{"compound": "Fe3Re (0001)", "space_group": "P6_3/mmc", "system": "6.0 Å thick", "method": "DFT-PBEsol", "remark": "doubtful", "WF [eV]": 5.2}
{"compound": "AgLiCs2Cl4", "space_group": "P4mm", "method": "DFT-PBEsol", "ε(0)": 8}
{"compound": "Hg6SeTe5 (010)", "space_group": "Cm", "system": "6.8 Å thick", "method": "PBE+D3", "ionization potential [eV]": 4.9}
{"compound": "Al3CoTi2 (110)", "space_group": "P4mm", "system": "6.1 Å thick", "method": "MACE-MPA-0 (machine-learned potential)", "surface energy [J m⁻²]": 1.5}
{"compound": "TiTaAl4", "space_group": "Amm2", "system": "neutral Al vacancy (site 4 of 4), 36-atom cell", "method": "DFT-PBE", "mean outward NN displacement Δr around the defect [Å]": -0.025, "maximum displacement of a host atom from its unrelaxed position [Å]": 0.121}
{"compound": "Pb4SO3", "space_group": "Pm", "method": "DFT-PBE", "remark": "doubtful: it includes the strain energy of another functional's geometry", "mixing energy relative to PbO and PbS in the Pbcm structure [meV per atom]": 153.5}
{"compound": "MoW", "space_group": "P4/mmm", "system": "Vac_Mo× defect, W-rich chemical potentials, 32 atoms per supercell, biaxial ε∥ = +0.75% in (001)", "method": "DFT (LDA)", "remark": "doubtful: it includes the strain energy of another functional's geometry", "formation energy E_f [eV]": 4.0}
{"compound": "NbHf3O8", "space_group": "Pmm2", "system": "Vac_O× defect (site 4 of 6), 24-atom cell, chemical potentials of the pure elements", "method": "DFT-PBE", "formation energy E_f [eV]": 4.5}
{"compound": "AlGaIn2O6", "space_group": "Cm", "method": "HSE06@PBE", "calculated energy gap [eV]": 3.1}
{"compound": "CsSnBr3 (caesium tin bromide)", "space_group": "R-3m", "method": "revPBE", "calculated energy gap [eV]": 0.7}
{"compound": "Ag2CO3 (disilver carbonate)", "space_group": "P2_1/m", "system": "(001) slab, 4.9 Å thick", "method": "DFT-r2SCAN", "calculated energy gap [eV]": 1.8, "expt.": "Ag2CO3 (P21/m): optical gap 2.36 eV (from a Tauc plot for an indirect gap, at an unstated temperature, by diffuse reflectance, on a powder)"}
{"compound": "orthorhombic germanium(II) selenide", "system": "free-standing 2D crystal, N = 2 layers", "method": "HSE06@PBE", "calculated energy gap [eV]": 1.5, "expt.": "GeSe (Pnma): band gap 1.26 eV (nanostructure, 4 layers, diffuse reflectance)"}
{"compound": "Si2CGe", "space_group": "Pmn21", "method": "r2SCAN+D3(BJ)", "density of states N(E) averaged over approximately EF ± 0.4 eV [states/eV per atom]": 0.148}
{"compound": "TiHfSi3Ge", "space_group": "Cm", "method": "DFT-r2SCAN", "a [Å]": 7.235, "b-axis lattice constant [Å]": 7.254, "lattice constant c [Å]": 7.368}
{"compound": "GaCsS2-mC16 (001)", "space_group": "C2/c", "system": "8.3 Å thick", "method": "DFT-PBE", "electron affinity [eV]": 2.7}
{"compound": "CdPbSSe (11-20)", "space_group": "P3m1", "system": "8.1 Å thick", "method": "DFT-r2SCAN", "mean NN distance [Å]": 2.631, "height difference between the highest and lowest nuclei in the film [Å]": 7.007, "minimum nearest-neighbour distance [Å]": 2.530}